First-principles data

At the WC level, orthorhombic Rb3KI4 in Cmmm shows a V/N of 48 Å3/atom. According to PBEsol, hexagonal Au2Sb in P63/mmc has a density of states within about 0.2 eV of the Fermi energy of 0.343 states/eV per atom, a direction-averaged Drude plasma frequency of 6.640 eV, a basal-plane Drude plasma energy ħω_p of 6.976 eV, a free-carrier plasma energy in the c direction of 5.911 eV, a direction-averaged resistivity scaling figure of merit (ρ_0λ) of 11.90 10⁻¹⁶ Ω m² and a (ρλ)_ab of 11.07 10⁻¹⁶ Ω m². At the PBEsol level, trigonal RbLiZnF6 in P312 (uniaxial strain ε = +0.75% along [0001]) (remark: without LO-TO splitting) shows a highest Γ-point phonon frequency of 464 cm^-1. At the HSE06 level, Zr2In in P63/mmc shows a computed band gap E_g of 0.0 eV. According to WC, orthorhombic Hg7Cu in Fmmm (remark: doubtful: it relaxed to a cell whose proportions differ from the given one's by over 8%; without LO-TO splitting) has a highest Γ-point phonon frequency of 168 cm^-1. According to SevenNet-l3i5+D3(BJ) (machine-learned potential), triclinic NbS2F2 in P-1 has a Voigt–Reuss–Hill shear modulus of 19.48 GPa, a modulus of elasticity (Hill average) of 48.75 GPa and a Voigt-Reuss-Hill Poisson ratio ν_VRH of 0.252. At the r2SCAN level, orthorhombic Ca2Ga3 in Immm shows a computed band gap E_g of 0.0 eV. According to HSE06, tetragonal YZrSb in P4/nmm has a wavenumber of the lowest-lying optical phonon at the Brillouin zone centre (negative if imaginary) of 91.34 cm^-1. According to PBEsol, YNiHgGe2 in I-4m2 (+2.25% biaxial strain in the (001) plane, other dimensions held) has a density of states within about 0.2 eV of the Fermi energy of 0.273 states/eV per atom, an E_strain of 11.94 meV per atom and a mean in-plane normal stress in the tension-positive convention of 4.344 GPa. According to PET-MAD-S 1.6+D3(BJ) (machine-learned potential), tetragonal Ba2HFI2 in P-4m2 has a wavenumber of the lowest-lying optical phonon at the Brillouin zone centre (negative if imaginary) of 66.25 cm^-1. According to SevenNet-l3i5 (machine-learned potential), WMoSi2 in Imm2 has a Voigt–Reuss–Hill shear modulus of 80.32 GPa, a modulus of elasticity (Hill average) of 214.4 GPa, a Voigt-Reuss-Hill Poisson ratio ν_VRH of 0.335, a longitudinal sound velocity v_l (polycrystalline) of 5.923 km s⁻¹, a transverse wave speed c_T in a polycrystalline solid of 2.951 km s⁻¹ and a Debye characteristic temperature from elastic data of 398.6 K. According to PBEsol, monoclinic ZnInGe3 in Cm has a formation enthalpy of 0.1 eV per atom. At the r2SCAN level, 2H-BaNiO3 in P63/mmc (+1.5% biaxial strain in the (10-10) plane) shows an E_strain of 4.071 meV per atom and a mean in-plane normal stress in the tension-positive convention of 3.217 GPa. According to r2SCAN, chalcopyrite AgTlSe2 in I-42d (-1.5% equibiaxial strain in (100)) has a V/N of 29 Å3/atom. In experiments on unstrained AgTlSe2 (P-31m), the volume is 28.01 Å³/atom (diffraction). At the HSE06 level, trigonal Sc3InO6 in P-3m1 shows a computed direct gap E_g,dir of 4.338 eV. At the GW (G₀W₀@r²SCAN) level, monoclinic Sr2CaPbTe4 in P2/m (under uniaxial strain of +1.5% in the [001] direction, other dimensions fixed) shows a computed direct gap E_g,dir of 3.073 eV.